Computed values

When perovskite KNiF3 (-1.2% uniaxial strain along [110]) is calculated with GGA-PBE, the total magnetic moment per atom is 0.0 μB/atom.

When ZrTi (space group Pm-3m) (at 5 GPa) is calculated with EAM (force field) (remark: without LO-TO splitting), the highest-frequency Γ mode without LO–TO splitting is 246 cm-1.

When BN (space group P63/mmc) is calculated with HSEsol, the theoretical band gap Eg is 4.8 eV. When BN (P63/mmc) is measured, the band gap is 5.9 eV (hexagonal).

When GaPSe4 (space group I-4) (-3.6% biaxial strain in the (001) plane) is calculated with GGA-PBE, the unit cell dimension a is 5.756 Å, the cell length c is 9.726 Å, the volumetric mass density is 4.293 g/cm³, the mean NN distance is 2.277 Å, the d_min(Se–first shell) is 2.240 Å and the longest Se bond length in the first coordination shell is 2.460 Å.

When Ta3NbTi2C6 (space group C2) is calculated with GGA-PBE, the d_min(C–first shell) is 2.180 Å and the longest C bond length in the first coordination shell is 2.252 Å.

When Ga3AlAs4 (space group P3m1) (at 3 GPa) is calculated with GGA-PBE, the directionally averaged hole effective mass (harmonic mean) is 0.129 m_e.

When Zr2Au2In (space group P4/mbm) (on the lattice of Zr2Ni2In) is calculated with GGA-PBEsol, the N(E) within ~0.2 eV of EF is 0.502 states/eV per atom.

We ran GGA-PBEsol on TaWSe2Te2 (space group P3m1) (+3% biaxial strain in the (0001) plane) and found that its N(E) within ~0.2 eV of EF is 0.510 states/eV per atom.

When Ti2Pt2GeSi (space group R3m) (+1% biaxial strain in the (11-20) plane) is calculated with GGA-PBEsol, the out-of-plane strain normal to (11-20) is -0.870 %.

We ran GGA-PBE on RuNiSi2 (space group Pmc21) and found that its volumetric mass density is 6.918 g/cm³, its mean NN distance is 2.351 Å, its unit cell dimension a is 3.040 Å, its b is 6.107 Å, its cell length c is 5.583 Å and its average nearest-neighbor distance at the 10-coordinate Ru site is 2.607 Å.

We ran PET-MAD-S 1.6 (machine-learned potential) on Ti4AlN3 (space group P63/mmc) and found that its lowest q = 0 optical phonon frequency ν_opt (minus sign if imaginary) is 70.27 cm-1.

When Ni2NBr (space group P-4m2) is calculated with PET-OMAD-S (machine-learned potential), the lowest q = 0 optical phonon frequency ν_opt (minus sign if imaginary) is 96.62 cm-1.

We ran SCAN on MgCd2PAs (space group P3m1) (+1.2% uniaxial strain along [11-20]) and found that its cell volume per atom is 21 Å³/atom.

When CoNi3 (space group Cmmm) is calculated with GGA-PBEsol, the ΔHf is 0.0 eV/atom.

We ran GGA-PBEsol on LaLuO3 (space group P3m1) (-2% biaxial strain in the (0001) plane) and found that its unit cell dimension a is 3.673 Å, its cell length c is 6.009 Å, its volumetric mass density is 8.560 g/cm³, its mean NN distance is 2.265 Å, its d_min(La–first shell) is 2.298 Å and its longest La bond length in the first coordination shell is 2.647 Å.

We ran GGA-PBEsol on PbSn4S5 (space group I4/mmm) (+1.5% biaxial strain in the (001) plane, other dimensions held) and found that its strain energy is 5.190 meV atom⁻¹ and its average in-plane stress (σxx + σyy)/2 (tensile > 0) is 2.276 GPa.

When Cu2CdWO4 (space group I4mm) (at 4 GPa) is calculated with GGA-PBEsol, the theoretical min. direct gap is 0.558 eV.

We ran GGA-PBEsol on SnSiO4 (space group Cmmm) (+2% biaxial strain in the (001) plane) and found that its ε(0) is 13.

When HfTaN2 (space group P-6m2) (at 2 GPa) is calculated with rSCAN, the cell volume per atom is 11 Å³/atom.

When perovskite-type RbNbO3 (space group Amm2) (-2.4% uniaxial strain along [001]) is calculated with GW (G0W0 from PBE), the theoretical min. direct gap is 4.017 eV.

When NbTi3O8 (space group P2/m) (-0.5% biaxial strain in the (010) plane) is calculated with WC (remark: doubtful), the N(E) within ~0.4 eV of EF is 0.326 states/eV per atom.

When FeNi2 (space group I4/mmm) is calculated with GGA-PBEsol, the total magnetic moment per atom is 1.3 μB/atom. In the lab, FeNi2 (alloy, Fm-3m) shows a saturation moment per atom of 1.444 μB (2 K, SQUID).

When La2Ti2O7 pyrochlore is calculated with GGA-PBE, the theoretical band gap Eg is 2.8 eV. Experiment gives La2Ti2O7 (P21) an optical gap of 4.0 eV.

When a sheet of In2SeS (-1% biaxial strain in its plane) is calculated with HSE03, the theoretical min. direct gap is 2.443 eV.

When BaZnF2Cl2 (space group R-3m) is calculated with PET-MAD-S 1.6+D3(BJ) (machine-learned potential), the ΔHf is -2.4 eV/atom.

We ran HSE06 hybrid DFT on Ga4P2AsSb (space group Cm) and found that its theoretical min. direct gap is 1.078 eV.

When WS2 (space group P63/mmc) (+4.5% biaxial strain in the (0001) plane, other dimensions held) is calculated with GFN1-xTB (tight binding), the theoretical band gap Eg is 0.9 eV. Experimentally, WS2 (layered van der Waals crystal, P63/mmc) has a band gap of 1.4 eV (300 K, ionic liquid-gated ambipolar transistor transfer curves).

When Zr3V2N5 (space group Immm) is calculated with LAK (remark: doubtful: it includes the strain energy of another functional's geometry), the ΔHf is -1.6 eV/atom.

When VPtTe4 (space group P-3m1) is calculated with GGA-PBEsol, the total magnetic moment per atom is 0.3 μB/atom.

When GeSi5N8 (space group R-3m) is calculated with WC, the theoretical band gap Eg is 2.2 eV.

When MgCN2 (space group R-3m) is calculated with GGA-PBEsol (remark: without LO-TO splitting), the highest-frequency Γ mode without LO–TO splitting is 2145 cm-1.

When CdNi2O4 (space group I41/amd) is calculated with PBE+U, the cell volume per atom is 11 Å³/atom.